Computed values

[PBE+rVV10L+U] V2InO4 [Fd-3m] (remark: not the ground state): net moment = 0.7 μB per atom
[PBEsol] Gd2SeP [R-3m], +1.5% biaxial strain in the (0001) plane, other dimensions held: net moment = 0.0 μB per atom
[PBE] Co3TlN [Pm-3m], spins alternating (111) planes: net moment = 0.0 μB per atom
[MS2] cubic perovskite strontium cobaltite, spins ferromagnetic: net moment = 0.5 μB per atom [experiment: SrCoO3 (cubic perovskite, Pm-3m): saturation moment per atom = 0.5 μB]
[r2SCAN] Pt3NiV2Si2 [Pm]: net moment = 0.5 μB per atom
[PBE] Ni [Fm-3m]: net moment = 0.6 μB per atom [experiment: saturation moment per atom = 0.61 μB (fcc)]
[PBEsol+U] layered perovskite potassium tetrafluoromanganate(II), +0.75% uniaxial strain along [110]: net moment = 0.0 μB per atom
[PBE+rVV10L] LaFe3Sn2 [P6/mmm]: net moment = 1.0 μB per atom
[PW91] BaCaMn2O6 [P4/mmm] (remark: not the ground state): net moment = 0.6 μB per atom
[PBEsol] MnFeTe2, sheet, +2% uniaxial strain in its plane, at right angles to a shortest lattice vector, other dimensions held: net moment = 1.0 μB per atom
[PBE+U] Ba3FeNiO6 [R-3c]: net moment = 0.4 μB per atom
[LDA] CoNiO2 [R-3m], +1.5% uniaxial strain along [0001], other dimensions held: net moment = 0.3 μB per atom
[PBEsol] C14 WFe2, on the lattice of TiFe2 (remark: doubtful): net moment = 0.4 μB per atom
[PBEsol] KFeSSe [Cc], +2.4% biaxial strain in the (001) plane (remark: not the ground state): net moment = 0.7 μB per atom
[PBE] Cr2IBr5, sheet, -1% biaxial strain in its plane: net moment = 0.8 μB per atom
[PBE+U] Ag2TiCrO4 [Imma]: net moment = 0.0 μB per atom
[r2SCAN] MoReTe4 [P-6m2], at 3 GPa: net moment = 0.2 μB per atom
[PBEsol] Mn3Co3Sn2 [P-4m2]: net moment = 1.5 μB per atom
[RPBE] Pb2ZrRuO6 [P4mm]: net moment = 0.2 μB per atom
[r2SCAN] AuCrF4 [P2_1/m]: net moment = 0.5 μB per atom
[LDA (VWN)] GdCo3B2 [P6/mmm], +3% uniaxial strain along [0001], other dimensions held: net moment = 1.2 μB per atom [experiment: unstrained GdCo3B2 (P6/mmm): saturation moment per atom = 1.15 μB]
[r2SCAN] MgMnPCl [R3m] (remark: not the ground state): net moment = 1.2 μB per atom
[r2SCAN] Rb2Ni2Nb4O13 [C2/m]: net moment = 0.2 μB per atom
[PBEsol] CoPtNi6 [P4/mmm]: net moment = 0.7 μB per atom
[r2SCAN] RuWO5 [P4/nmm]: net moment = 0.0 μB per atom
[r2SCAN+rVV10] double perovskite Ba2MnMoO6 [Fm-3m]: net moment = 0.5 μB per atom
[r2SCAN] AgCoHf2F11 [C2/m]: net moment = 0.2 μB per atom
[PBE] BiVO4 [P-4m2], on the lattice of BiTaO4: net moment = 0.0 μB per atom
[PBE] Co3NiCu [R3m], +0.8% uniaxial strain along [0001]: net moment = 1.1 μB per atom
[PBE] MnPd3 [Pm-3m], on the lattice of MnNi3: net moment = 1.0 μB per atom
[LDA] fcc cobalt, +1.5% uniaxial strain along [111]: net moment = 1.5 μB per atom [experiment: unstrained Co (fcc, Fm-3m): saturation moment per atom = 1.7 μB (bulk phase value)]
[r2SCAN] CrTe2, sheet, +0.8% uniaxial strain along a shortest lattice vector: net moment = 0.8 μB per atom